r2SCAN meta-GGA gives YSiB2 [Pbam] a ρ of 4.05 g/cc, a cohesive energy Ec of 5.74 eV/atom and a N(EF) of 0.237 per eV per atom. r2SCAN meta-GGA gives Lu2Be2SiO7 [P-421m] a total magnetic moment per atom of 0.0 μB/atom. GGA-PBEsol gives SrAs2O6 [P-31m] a constant-volume pressure rise per kelvin at room temperature from DFT-PBEsol of 1.98 MPa/K. r2SCAN+rVV10 gives CsMn3FeAs3 [Pmm2] a volume of 22 Å3/atom. HSE06 hybrid DFT gives chromium sulfide chloride [Pmmn] a calculated bandgap energy of 1.9 eV. HSE06 hybrid DFT gives Y3SbSe6 [Pm] a calculated bandgap energy of 1.6 eV. r2SCAN meta-GGA predicts that zabuyelite (Li2CO3) [C2/c] has an E_f of -2.0 eV/atom. As measured, Li2CO3 (C2/c) has a formation enthalpy of -1200 kJ/mol (thermochemical compilation). r2SCAN+rVV10 gives Cs4HgAs2 [R-3m] a volume of 46 Å3/atom. r2SCAN meta-GGA gives CaRuSi [P4/nmm] a total magnetic moment per atom of 0.0 μB/atom. PBEsol+DMFT at 600 K with no U on the anions, paramagnetic predicts that MnGe(BO3)2 [R-3] (double counting: following, kelvin: 600) has a DMFT gap in the paramagnetic phase of 3.4 eV, a max. long-lived local moment mz (DMFT, PM phase) of 4.8 Bohr magnetons and a maximum DMFT instantaneous local moment √⟨m_z²⟩ of 4.86 Bohr magnetons. r2SCAN meta-GGA predicts that Mn5RhPd2 [I4/mmm] has a calculated bandgap energy of 0.0 eV. r2SCAN meta-GGA predicts that KSr2ScSe4 [Cmmm] has a total magnetic moment per atom of 0.0 μB/atom.